Calculated properties

With optB88-vdW, we obtain for PbSi4C5 (R3m) (remark: doubtful: it includes the strain energy of another functional's geometry) a formation energy per atom of 0.24 eV/atom. With PET-OMat-S (machine-learned potential), we obtain for Mo1 Pt1 Ti2 (Fm-3m) a formation energy per atom of -0.64 eV/atom. Calculations on Ga2 N1 P1 (R3m) with LDA yield a formation energy per atom of -0.34 eV/atom. With revPBE, we obtain for rocksalt TiO (remark: doubtful: it includes the strain energy of another functional's geometry) a formation energy per atom of -2.06 eV/atom. Measurements on TiO (Fm-3m) find a formation enthalpy of -519 kJ/mol, or -2.69 eV/atom (cubic, 298 K). Calculations on Cu2 O2 Pb1 (C2/c) with SCAN (remark: doubtful: it includes the strain energy of another functional's geometry) yield a formation energy per atom of -0.79 eV/atom. Calculations on ZnIn2P2Br2 (R3m) with rVV10 yield a formation energy per atom of -0.36 eV/atom. With PBE, we obtain for Ta1 Ti1 (Pm-3m) (remark: doubtful: it includes the strain energy of another functional's geometry) a formation energy per atom of 0.13 eV/atom. Calculations on ordered AsSbSe0.5S0.5Te2 (Imm2) with PBE yield a formation energy per atom of 0.04 eV/atom. With PW91, we obtain for Hf1 N6 Ti4 Zr1 (C2/m) a formation energy per atom of -1.96 eV/atom. Calculations on ordered Cd0.5Mg0.5Te (P3m1) with PBE yield a formation energy per atom of -0.67 eV/atom. Calculations on Ca1 Ir6 Si4 Zr1 (P6/mmm) with MACE-MPA-0 (machine-learned potential) yield a formation energy per atom of -0.72 eV/atom. With LDA, we obtain for Cl2 Cu1 O2 Pb2 (I4/mmm) a formation energy per atom of -1.25 eV/atom. Calculations on C1 Nb2 (P-3m1) with PBE yield a formation energy per atom of -0.55 eV/atom. Experiment gives C1 Nb2 (Co2N type) a formation enthalpy of -44.5 kcal/mol, or -0.643 eV/atom (298 K). Calculations on CsSnF3 (Pm-3m) with r2SCAN (remark: doubtful: it includes the strain energy of another functional's geometry) yield a formation energy per atom of -2.58 eV/atom. Calculations on Ga2 I1 Sb1 (P3m1) with r2SCAN (remark: doubtful: it includes the strain energy of another functional's geometry) yield a formation energy per atom of -0.10 eV/atom. With r2SCAN, we obtain for O1 Pb6 Se5 (C2/m) (remark: doubtful: it includes the strain energy of another functional's geometry) a formation energy per atom of -0.71 eV/atom. With r2SCAN, we obtain for Mo1 N2 Nb1 (P-3m1) a formation energy per atom of -0.81 eV/atom. Calculations on Al1 Bi1 O4 (P3_221) with PBEsol yield a formation energy per atom of -1.54 eV/atom. With PBE, we obtain for ordered Sr0.5Ca0.5HfO3 (P4/mmm) (remark: doubtful) a formation energy per atom of -3.32 eV/atom. With PBEsol, we obtain for Pt1 Rh1 Ti2 (P4/mmm) a formation energy per atom of -0.78 eV/atom. With r2SCAN, we obtain for C6 Si5 Sn1 (P31m) a formation energy per atom of -0.15 eV/atom. Calculations on Sn2GeSiO8 (P2) with RPBE+D3 (remark: doubtful: it includes the strain energy of another functional's geometry) yield a formation energy per atom of -1.76 eV/atom. With r²SCAN+D3(BJ), we obtain for alpha-CsPbI3 a formation energy per atom of -1.38 eV/atom. Experiment gives CsPbI3 (Pnma) a formation enthalpy of -538.9 kJ/mol (solution calorimetry in DMSO). With PBE, we obtain for N2 Si1 Zn1 (P3m1) (remark: doubtful) a formation energy per atom of -0.45 eV/atom.